Q: What does HSE06@PBE give for a two-dimensional crystal of In₃Se₂S (space group Cm) (2 layers thick)?
A: The calculated E_g^dir is 1.852 eV.

Q: What does RPBE give for the (001) surface of scheelite-type hafnium silicate (film thickness 5.3 Å)?
A: The calculated E_g^dir is 4.577 eV.

Q: What does HSE06 give for orthorhombic cesium lead bromide?
A: The calculated E_g^dir is 3.837 eV.

Q: What does HSE06 give for the (110) surface of chalcopyrite MgSnAs₂ (space group I4̄2d) (film thickness 8.7 Å)?
A: The calculated E_g^dir is 1.712 eV.

Q: What does HSE06 give for the (010) surface of ordered Sc₀.₂₅In₀.₅Al₀.₂₅N (space group Cm) (film thickness 8.5 Å)?
A: The calculated E_g^dir is 2.186 eV.

Q: What does r2SCAN give for the (112̄0) surface of ordered Hg₀.₅Zn₀.₅Te (space group R3m) (film thickness 11.1 Å)?
A: The calculated E_g^dir is 1.210 eV.

Experiment gives bulk Nb2O5 (orthorhombic, Pbam) a band gap of 3.5 eV.
Task: estimate the PBEsol result for the (010) surface of niobium(V) oxide (Nb₂O₅) (space group Pmmn) (film thickness 19.3 Å).
Answer: calculated E_g^dir 1.806 eV

Q: What does PBEsol give for the (100) surface of ordered Si₁.₅Ge₀.₅C (space group Imm2) (film thickness 7.8 Å)?
A: The calculated E_g^dir is 0.244 eV.

Measurements on bulk WMoS4 (alloy, P63/mmc) find a smallest direct gap of 1.85 eV (photoluminescence).
Q: What does rev-vdW-DF2 give for a sheet of WMoS4 (space group Pmma) (1 layer)?
A: The calculated E_g^dir is 1.796 eV.

When bulk Mg2Ge (antifluorite, Fm-3m) is measured, the smallest direct gap is 1.64 eV (E0 transition at k = 0, tentative assignment, electroreflectance).
Q: What does HSE06+D3(BJ) give for the (111) surface of antifluorite magnesium germanide (film thickness 7.3 Å)?
A: The calculated E_g^dir is 1.337 eV.

Task: estimate the PBEsol result for the (001) surface of scheelite-type rubidium pertechnetate (film thickness 9.8 Å).
Answer: calculated E_g^dir 3.610 eV

In experiments on bulk ZnSe (wurtzite, P63mc), the band gap is 2.8 eV (300 K, direct).
Q: What does LDA give for the (10-10) surface of wurtzite ZnSe (space group P63mc) (3.4 Å film)?
A: The calculated E_g^dir is 2.355 eV.